## cristobalite-like boron phosphate, biaxial ε∥ = -1%, (001) plane
DFT-PBE results
average volume per atom: 10.9 Å³/atom
experiment: unstrained BPO4 (I-4): volume = 10.38 Å³/atom (diffraction)

## FeAs (iron arsenide) (F-43m, no. 216)
optB88-vdW results
remark: without LO-TO splitting
highest phonon wavenumber at q = 0 (without LO–TO splitting): 321 cm⁻¹

## Ga2AlSb3 (gallium aluminum antimonide) (Cm, no. 8)
AM05 results
average volume per atom: 29.4 Å³/atom

## Li5InP (lithium indium phosphide) (P4/mmm, no. 123)
PET-OMat-S (machine-learned potential) results
average volume per atom: 17.8 Å³/atom

## TaMoN2 (P3m1)
PET-OMat-S (machine-learned potential) results
ΔHf: -0.49 eV/atom

## EuYN2 (europium yttrium nitride) (P-6m2, no. 187), 5 GPa
DFT-PBEsol results
DOS at the Fermi level: 0.947 states/eV per atom
average electron speed at the Fermi level: 1.349 10⁵ m/s
spin polarization P close to the Fermi level: 100 %
largest atomic spin magnetic moment: 5.984 μB

## GeSe2Sn (R-3m, no. 166), biaxial ε∥ = +1%, (0001) plane
PET-OMAD-S (machine-learned potential) results
average volume per atom: 23.9 Å³/atom

## Rb2PdC2 (P-3m1)
DFT-PBEsol results
average volume per atom: 25.7 Å³/atom
experiment: volume = 26.30 Å³/atom (diffraction)